Calculated properties

r²SCAN predicts that La2AgNiSb2 (P-6m2) has a volume of 25.6 Å³/atom.
HSE gives HgSnSe (Cmme) (at 4.5 GPa) a volume of 24.6 Å³/atom.
WC gives CuCNS (P63mc) a volume of 16.8 Å³/atom. In the lab, CuCNS (Pbca) shows a volume of 16.53 Å³/atom (diffraction).
HSE predicts that magnesium cyanamide (R-3m) (-0.5% strain applied along the [0001] axis) has a volume of 10.9 Å³/atom.
GGA-PBEsol gives Li2CaMgBr4Cl2 (P1) a volume of 24.0 Å³/atom.
GFN1-xTB (tight binding) gives GeSn10C (P3m1) a volume of 29.1 Å³/atom.
LDA gives CaMgAu2 (P4/mmm) a volume of 19.2 Å³/atom.
HSE12s predicts that argutite (germanium dioxide) has a volume of 9.1 Å³/atom. In the lab, it shows a volume of 9.20 Å³/atom (diffraction).
GGA-PBEsol predicts that TaPd3 (R-3m) has a volume of 15.0 Å³/atom. Experimentally, TaPd3 (I4/mmm) has a volume of 15.01 Å³/atom (diffraction).
r²SCAN gives NaLaTiO4 (P4/nmm) a volume of 13.2 Å³/atom.
GGA-PBEsol gives Be2Cd2ZnHgS6 (Cm) a volume of 20.1 Å³/atom.
rVV10 predicts that BaRhNiGa2 (I-4m2) has a volume of 21.2 Å³/atom.
GGA-PBEsol predicts that bismuth copper oxysulfide (P4/nmm) has a volume of 15.6 Å³/atom.
r²SCAN predicts that Sr2Y3ScO8 (Pmn21) has a volume of 14.0 Å³/atom.
r2SCAN+D3(BJ) predicts that BiSb3S4Se2 (Cm) has a volume of 26.1 Å³/atom.
r²SCAN predicts that AlGeP (P3m1) has a volume of 21.4 Å³/atom.
r²SCAN predicts that Sr2BiSb2 (Immm) has a volume of 33.8 Å³/atom.
r²SCAN predicts that Ba2ZnWSe6 (Fm-3m) has a volume of 26.2 Å³/atom.
r²SCAN gives MgYNi4 (F-43m) a volume of 13.9 Å³/atom.
HSE gives KRbH2F4 (I422) (at 8 GPa) a volume of 12.4 Å³/atom.
GGA-PBEsol predicts that molybdenum phosphide (P-6m2) ((11-20)-plane biaxial strain: +1.5%) has a volume of 14.4 Å³/atom. In the lab, unstrained MoP (P-6m2) shows a volume of 14.35 Å³/atom (diffraction).
SevenNet-0 (machine-learned potential) gives CrB-type NbB (Cmcm) (-1.6% biaxial strain in the (001) plane) a volume of 11.4 Å³/atom. Experimentally, unstrained NbB (Cmcm) has a volume of 11.39 Å³/atom (diffraction).
HSE12s gives BaPdCuGa (R3m) a volume of 23.9 Å³/atom.
r²SCAN gives barium indate (I-42m) a volume of 17.4 Å³/atom. In experiments on Ba2In2O5 (Ima2), the volume is 16.97 Å³/atom (diffraction).